Formula; Space group; Case; observed; Theory; Remark; Result
orthorhombic Ge3Si13; Pmm2, orthorhombic; Bi dopant on a Ge site (BiGe) (site 3 of 3), x_Bi = 8.33%; -; hybrid DFT (HSE06); -; "computed maximum gap around the Fermi energy 0.822 eV; computed E_gap (HOMO-LUMO) 0.000 eV"
orthorhombic Rb2CdFCl3; Immm, orthorhombic; (100) face, 11.1-Å-thick slab; -; r²SCAN+D3(BJ)-ATM; -; IP 6.27 eV
orthorhombic Au3Cu; Pmmm, orthorhombic; -; Au3Cu (Pm-3m): volume 17.07 Å³/atom (diffraction); PET-MAD-S 1.6 (machine-learned potential); -; atomic volume 16.2 Å^3/atom
monoclinic Ca3Au2Zn9; C2/m, monoclinic; neutral Zn-site vacancy (VZn) (9-fold site), pure-element reservoirs, 28-atom supercell; -; MACE-MPA-0 (machine-learned potential); -; energy of formation 0.69 eV
monoclinic BaSr4O5; C2/m, monoclinic; (010) face, 7.3-Å-thick slab; -; r²SCAN+D4; -; E_vac − E_CBM 0.91 eV
Sc4TiAs5; -; (100) surface slab, around 8 Å thick, {310} surface in the parent cubic setting, substitutional Hf on the outermost Sc sites; -; DFT (PBEsol); -; work function Φ 4.09 eV
ScTiIr; -; (001) surface slab, ~8 Å thick, indexed on the ordered crystal's axes, outermost Sc replaced by La; -; EV93; doubtful; work function Φ 2.20 eV
tetragonal RhCo; I41/amd, tetragonal; (110) face, 9.0-Å-thick slab; -; hybrid DFT (HSE06); -; "electronic DOS in a window of about ±0.2 eV centered on the Fermi energy 0.347 states/eV per atom; spin polarisation in the vicinity of the Fermi level -18.93 %; highest spin magnetic moment among all atomic sites 2.391 μ_B"
trigonal VSn3Se8; P-3m1, trigonal; -; -; HSE06+D3(BJ); -; magnetic moment 0.15 Bohr magnetons per atom
AuAsTe; -; (010) film, about 8 Å thick (on the ordered crystal's own axes), with Bi for the outermost As; -; hybrid DFT (HSE06); -; work function Φ 4.28 eV
monoclinic NbWS3Te; Pm, monoclinic; neutral S-site vacancy (VS) (site 3 of 3), pure-element reservoirs, 36-atom supercell; -; HSE06+D3(BJ); doubtful: it includes the strain energy of another functional's geometry; energy of formation 3.80 eV
hexagonal LaTaSi3; P63/mmc, hexagonal; (11-20) face, 9.3-Å-thick slab; -; optB88-vdW; -; electronic DOS in a window of about ±0.2 eV centered on the Fermi energy 0.719 states/eV per atom
rhombohedral Mg2STe; R3m, rhombohedral; (11-20) face, 10.6-Å-thick slab; -; DFT (PBEsol); -; E_vac − E_CBM 3.41 eV
monoclinic Mo2Se3Te; Pm, monoclinic; nanosheet, number of layers: 2; -; r²SCAN+rVV10; -; cleaving energy 0.35 J m-2
cubic NbFe2; Fd-3m, cubic; neutral Nb on the Fe site (NbFe), simulation box of 24 atoms; -; DFT (r2SCAN); -; "electronic DOS in a window of about ±0.4 eV centered on the Fermi energy 0.933 states/eV per atom; spin polarisation in the vicinity of the Fermi level 26.72 %; total spin magnetic moment of the cell 32.65 μ_B; highest spin magnetic moment among all atomic sites 2.472 μ_B"
hexagonal Y6RhIn2; P-62m, hexagonal; neutral interstitial Xe (Xe_{i}), simulation box of 27 atoms; -; DFT-LDA; -; electronic DOS in a window of about ±0.4 eV centered on the Fermi energy 1.103 states/eV per atom
YRhPtSi2; P4/nmm; neutral Pt-on-Y antisite, 40-atom cell, from the pure elements; -; DFT (PBEsol); -; energy of formation 3.79 eV
Sr2CaSnTe4; P2/m; Bi substituting for Sn, 1 in 4; -; vdW-DF; doubtful: it includes the strain energy of another functional's geometry; ΔE_sub 1.47 eV
tetragonal Ti4MoNi; P4/mmm, tetragonal; neutral Ni-site vacancy (VNi), simulation box of 24 atoms; -; DFT (r2SCAN); -; "mean outward NN displacement Δr around the defect -0.044 Å; maximum change in position of a host atom 0.079 Å"
trigonal Sc3RhCu2; P-3m1, trigonal; (10-10) face, 11.8-Å-thick slab; -; SevenNet-l3i5 (machine-learned potential); -; surface energy 1.11 J m-2
tetragonal uranium diarsenide; P4/nmm, tetragonal; (100) face, 7.8-Å-thick slab; -; MACE-MPA-0 (machine-learned potential); -; surface energy 1.24 J m-2
monoclinic Ti5Se2S2; C2/m, monoclinic; -; -; DFT (r2SCAN); -; "density 4.927 g/cm³; mean NN distance 2.507 Å; lattice parameter a 13.43 Å; unit cell dimension b 3.430 Å; lattice parameter c 9.314 Å; lattice angle β of the conventional cell 133.5 °"
Sc2PdCu2; I4/mmm; (101) surface, 9.6 Å film; -; hybrid DFT (HSE06); -; work function Φ 3.39 eV
monoclinic Ca2Rh2Sb; C2/c, monoclinic; (100) face, 9.6-Å-thick slab; -; optPBE-vdW; -; electronic DOS in a window of about ±0.2 eV centered on the Fermi energy 0.395 states/eV per atom